According to PET-OMat-S (machine-learned potential), FeNi6 in C2/m has a lowest zone-centre optic mode frequency (negative when imaginary) of 133.8 1/cm.
According to AM05, the (1 0 0) surface of La<sub>3</sub>Sc in Imm2, #44 (7.2 Å film) has a near-Fermi-level density of states (DOS, window half-width ≈ 0.2 eV) of 1.646 states/eV per atom.
According to HSE06@PBE, the (0 1 0) surface of Ga<sub>3</sub>P<sub>2</sub>As in Imm2, #44 (11.7 Å film) has a calculated E<sub>g</sub> of 1.55 eV.
According to MACE-MPA-0 (machine-learned potential), the (1 1 0) surface of zinc-blende indium monoantimonide (14.1 Å film) has a surface formation energy of 0.41 J/m².
According to PBE, Bi<sub>4</sub>PO<sub>4</sub>Cl in C2/m, #12 has a calculated E<sub>g</sub> of 0.46 eV.
According to PBEsol, a neutral N self-interstitial in In<sub>2</sub>NP in P3m1, #156 (36-atom cell, from the pure elements) has a defect formation energy of 1.95 eV.
At the HSEsol level, SnGeSi<sub>2</sub>O<sub>8</sub> in P1, #1 (remark: doubtful: it includes the strain energy of another functional's geometry) shows an enthalpy of mixing ΔH<sub>mix</sub> from the C2 end members SnSiO<sub>4</sub> and GeSiO<sub>4</sub> of -6.351 meV atom⁻¹.
According to vdW-DF, an isolated sheet of Ga<sub>8</sub>TeSe<sub>3</sub>S<sub>4</sub> (remark: doubtful) has a valence band maximum below the vacuum level of 5.91 eV.
At the PBEsol level, In<sub>5</sub>Ga<sub>2</sub>AlP<sub>8</sub> in Pm, #6 shows a cell length a of 8.090 angstrom, a unit-cell parameter b of 4.040 angstrom, a c of 11.44 angstrom, a volumetric mass density of 4.390 g cm⁻³, an avg. NN distance r<sub>NN</sub> of 2.426 angstrom and a β (conventional cell) of 90.11 °.
According to TPSS, a neutral vacancy on the C sublattice in Hf<sub>2</sub>CN in R-3m, #166 (28-atom cell, from the pure elements) (remark: doubtful: it includes the strain energy of another functional's geometry) has a defect formation energy of 2.30 eV.
At the PBE level, a neutral vacancy on the Mg sublattice in Li<sub>4</sub>CaMgSi<sub>2</sub> in R3m, #160 (32-atom cell, from the pure elements) (remark: doubtful: it includes the strain energy of another functional's geometry) shows a defect formation energy of -0.01 eV.
According to WC, the (0 1 0) surface of Mg<sub>2</sub>Hg<sub>2</sub>ZnTe<sub>5</sub> in Cm, #8 (4.5 Å film) has a valence band maximum below the vacuum level of 5.41 eV.
At the LDA level, a neutral Ta vacancy in TaMoN2 in P-3m1 (36-atom cell) shows an average outward breathing displacement of the defect's nearest neighbours of 0.021 angstrom and a largest displacement magnitude among host-lattice atoms of 0.106 angstrom.
According to PBE+D3(BJ), the (10-10) surface of lutetium(III) fluoride in P-3m1, #164 (9.9 Å film) has a valence band maximum below the vacuum level of 8.69 eV.
According to HSE06@PBE, an isolated sheet of Bi<sub>3</sub>SbTe<sub>6</sub> in Cm, #8 (1 layer) has a calculated E<sub>g</sub> of 1.37 eV.
According to LDA, the (11-20) surface of MoSiC<sub>2</sub> in P6<sub>3</sub>mc, #186 (7.7 Å film) has a vacuum work function of 4.87 eV.
At the HSE06@PBE level, NaLi<sub>3</sub>H<sub>8</sub>O<sub>4</sub>Cl<sub>4</sub> in C2/m, #12 shows a calculated E<sub>g</sub> of 6.51 eV.
At the optB88-vdW level, RuSi2 in Fm-3m (remark: doubtful) shows a near-Fermi-level density of states (DOS, window half-width ≈ 0.4 eV) of 0.669 states/eV per atom.
According to HSE06@PBE, the (010) surface of Ge2N2O in Cmc21 (11.7 Å film) has a valence band maximum below the vacuum level of 7.51 eV.
At the RPBE+D3 level, the (0 1 0) surface of Al<sub>2</sub>GaP<sub>2</sub>As in Imm2, #44 (3.9 Å film) shows a valence band maximum below the vacuum level of 5.39 eV.
According to MACE-MPA-0+D3(BJ) (machine-learned potential), substitutional Li on the Zn site in Zn<sub>4</sub>SnSiO<sub>8</sub> in I-4, #82 (1 in 8) has an energy of substitution of -0.25 eV.
At the rigid-ion Morse (force field) level, titanium orthosilicate in Cmmm, #65 shows a lowest zone-centre optic mode frequency (negative when imaginary) of 38.77 1/cm.
At the PBEsol level, Zn<sub>6</sub>Ga<sub>2</sub>AlBN<sub>8</sub> in P1, #1 shows a calculated E<sub>g</sub> of 0.87 eV.
According to PET-MAD-S 1.6 (machine-learned potential), In<sub>3</sub>P<sub>2</sub>Sb in P3m1, #156 has a heat of formation of -0.28 eV atom⁻¹.
According to r2SCAN, diamond-cubic Ge in Fd-3m has a bulk modulus K of 72 GPa. When Ge (Fd-3m) is measured, the bulk modulus is 77 GPa (diamond structure, single crystal).
At the MACE-MPA-0+D3(BJ) (machine-learned potential) level, Ba3SnO5 in I4/mcm shows a heat of formation of -2.53 eV atom⁻¹.
According to PBE, the (1 0 0) surface of Ru<sub>3</sub>Rh<sub>4</sub> in C2/m, #12 (8.9 Å film) has a calculated E<sub>g</sub> of 0.00 eV.
At the PW91 level, Sn2Mn6YSi2Ge2 in P6/mmm shows a net magnetic moment μ of 0.90 Bohr magnetons per atom.
According to r2SCAN, a neutral Si-on-Ge antisite (site 3 of 7) in SiGe7 in P3m1 (72-atom cell, Si-rich) (remark: doubtful: it includes the strain energy of another functional's geometry) has a defect formation energy of 0.02 eV.
According to PBE, substitutional B on the C site (next to 2 Hf and 4 Zr) in HfZr<sub>4</sub>C<sub>2</sub>N<sub>3</sub> in Cm, #8 (1 in 6) has a cell length a of 10.90 angstrom, a unit-cell parameter b of 3.284 angstrom, a c of 8.048 angstrom, a mean dopant-site bond length (CN = 6) of 2.334 angstrom and a ΔV/V (per-atom volumes) of 0.745 %.
According to PBEsol, V<sub>6</sub>GaGe in Pm-3, #200 has a highest spin magnetic moment among all atomic sites of 0.153 μB.
At the r2SCAN level, KInTe2 in I4/mcm shows a cell length a of 8.734 angstrom, a c of 7.391 angstrom, a volumetric mass density of 4.819 g cm⁻³, an avg. NN distance r<sub>NN</sub> of 3.049 angstrom and a mean K–neighbor distance (10 nearest neighbors) of 3.715 angstrom. When it is measured, a = 8.52, c = 7.39 Å.